Calculated properties

PET-OMat-S (machine-learned potential) predicts that rhombohedral ZrMoCN in R3m, No. 160 has a volume of 11.3 Å³ per atom.
hybrid DFT (HSE06) predicts that monoclinic Ga7P4Sb3 in Cm, No. 8 (Cm ordering, 48% unlike pairs) has a calculated band gap of 1.01 eV.
MACE-MPA-0 (machine-learned potential) predicts that orthorhombic Zr4CN3 in Cmmm, No. 65 (+0.75% isotropic strain within the (001) plane) has an energy relative to the unstrained cell of 2.140 meV/atom and a mean in-plane stress, positive in tension of 3.657 GPa.
DFT (PBEsol) predicts that hexagonal HfWN2 in P-6m2, No. 187 has a density of 15.04 g/cm³, a mean distance to the nearest neighbour of 2.191 Å, a lattice constant a of 2.919 Å, a lattice constant c of 5.838 Å and a mean distance from the W site to its 6 nearest neighbours of 2.150 Å.
PBE+U gives orthorhombic Ca4ScV2O9 in Fmm2, No. 42 an energy of formation of -3.09 eV per atom.
PET-OMat-S+D3(BJ) (machine-learned potential) gives Ga4Te2SeS in P3m1 a shear modulus (Hill average) of 17.26 GPa, a Young's modulus (Hill average) of 43.07 GPa, an elastic constant C11 of 80.14 GPa, an elastic constant C12 of 21.63 GPa, an elastic constant C13 of 9.43 GPa and an elastic constant C33 of 37.22 GPa.
PET-MAD-S 1.6 (machine-learned potential) gives monoclinic HfSi5N8 in Pm, No. 6 an energy of formation of -1.26 eV per atom.
hybrid DFT (HSE06) predicts that 8H-ZnS has a calculated band gap of 3.42 eV. In experiments on ZnS (P63mc), the band gap is 3.83 eV (8H).
DFT (PBE) gives face-centered cubic Rh a density of states within about 0.2 eV of the Fermi level of 1.365 states/eV per atom, a mean Fermi velocity of 5.881 10⁵ m/s, a shear modulus (Hill average) of 153.6 GPa, a Young's modulus (Hill average) of 384.5 GPa, an elastic constant C11 of 412.1 GPa and an elastic constant C12 of 180.7 GPa. Experimentally, it has a shear modulus of 150 GPa (298 K), a Young's modulus of 379 GPa (293 K, low reliability), a C11 of 413 GPa (single crystal) and a C12 of 194 GPa (fcc, 300 K).
hybrid DFT (HSE06) predicts that tetragonal Pb3Ti2SnO9 in P4mm, No. 99 (-0.8% isotropic strain within the (001) plane) has a calculated smallest direct gap of 3.657 eV.
GFN1-xTB (tight binding) predicts that monoclinic GaAl2P3 in Cm, No. 8 (+1.5% strain applied along the [001] axis) has a volume of 22.0 Å³ per atom.
AM05 predicts that tetragonal SnV2CGe2 in I-4m2, No. 119 has a density of states within about 0.2 eV of the Fermi level of 0.647 states/eV per atom.
SevenNet-l3i5 (machine-learned potential) predicts that monoclinic ZnSnAl4O8 in C2/m, No. 12 (remark: without LO-TO splitting) has a top optical phonon of 650 cm⁻¹.
HSE06@PBE predicts that NaCaLaBr6 in P312 (remark: doubtful) has a calculated smallest direct gap of 7.160 eV.
DFT (r2SCAN) gives tetragonal ordered Hf0.5Zr0.5Se2 in P-4m2, No. 115 a volume of 24.0 Å³ per atom.
DFT (PBEsol) gives MgZnO2 in R-3m (-3% uniaxial strain along [0001]) a calculated smallest direct gap of 3.049 eV. In the lab, MgZnO2 (alloy, P63mc) shows a band gap of 4.5 eV (film).
PBE+D3(BJ) predicts that hexagonal MoReS4 in P-6m2, No. 187 (6 GPa) has a lattice constant a of 3.078 Å, a lattice constant c of 11.44 Å, a density of 7.260 g/cm³, a mean distance to the nearest neighbour of 2.382 Å, a shortest distance from Re to its first shell of neighbours of 2.385 Å and a longest distance from Re to its first shell of neighbours of 2.385 Å.
DFT (PBE) gives IrNiSi2 in Pm a density of states within about 0.4 eV of the Fermi level of 0.282 states/eV per atom.
PET-MAD-S 1.6 (machine-learned potential) predicts that rhombohedral In2NAs in R3m, No. 160 has a lowest optical phonon at the zone centre (negative if imaginary) of 61.21 cm⁻¹.
PET-MAD-S 1.6+D3(BJ) (machine-learned potential) predicts that trigonal Al3AsSb2 in P3m1, No. 156 (-3% isotropic strain within the (11-20) plane) (remark: without LO-TO splitting) has a top optical phonon of 382 cm⁻¹.
DFT (PBE) gives rhombohedral AuAlSe2 in R3m, No. 160 a density of states within about 0.2 eV of the Fermi level of 0.158 states/eV per atom and a mean Fermi velocity of 3.188 10⁵ m/s.
DFT (PBE) gives tetragonal SnAs2Se4 in I-4m2, No. 119 a volume of 25.5 Å³ per atom.
DFT (r2SCAN) predicts that tetragonal PtS (strained +1.8% in shear between [110] and [001]) has a mean distance to the nearest neighbour of 2.320 Å, a shortest distance from Pt to its first shell of neighbours of 2.320 Å and a longest distance from Pt to its first shell of neighbours of 2.324 Å.
PET-MAD-S 1.6 (machine-learned potential) gives monoclinic Pt2ZnCoO4 in P2/m, No. 10 (-3% isotropic strain within the (100) plane) a volume of 10.3 Å³ per atom.
MACE-MPA-0 (machine-learned potential) gives rhombohedral HfTiCN in R3m, No. 160 a volume of 11.0 Å³ per atom.
DFT (PBEsol) gives rhombohedral ordered KCl0.5Br0.5 in R-3m, No. 166 (+0.5% isotropic strain within the (0001) plane) a mean electron mass of 0.40 electron masses.
PET-OMAD-S (machine-learned potential) predicts that SnSi3 in R3m has a volume of 23.3 Å³ per atom.
PBE+U predicts that tetragonal Sr2TiMnO6 in P4/mmm, No. 123 (remark: not the ground state; doubtful) has a density of states within about 0.2 eV of the Fermi level of 0.103 states/eV per atom and a spin polarisation near the Fermi level of -1.31 %.
DFT (r2SCAN) predicts that orthorhombic AlPb2NbO6 in Pmm2, No. 25 (at the lattice parameters of ScPb2NbO6) (remark: doubtful) has a mean electron mass of 1.40 electron masses.
DFT (PBEsol) predicts that trigonal Zn6S4SeTe in P3m1, No. 156 has a volume of 21.1 Å³ per atom.
DFT (PBE) predicts that Zn5MnSe2Te4 in Cm has a volume of 27.8 Å³ per atom.
DFT (PBE) gives cubic MnRhNiSn in F-43m, No. 216 a volume of 14.9 Å³ per atom.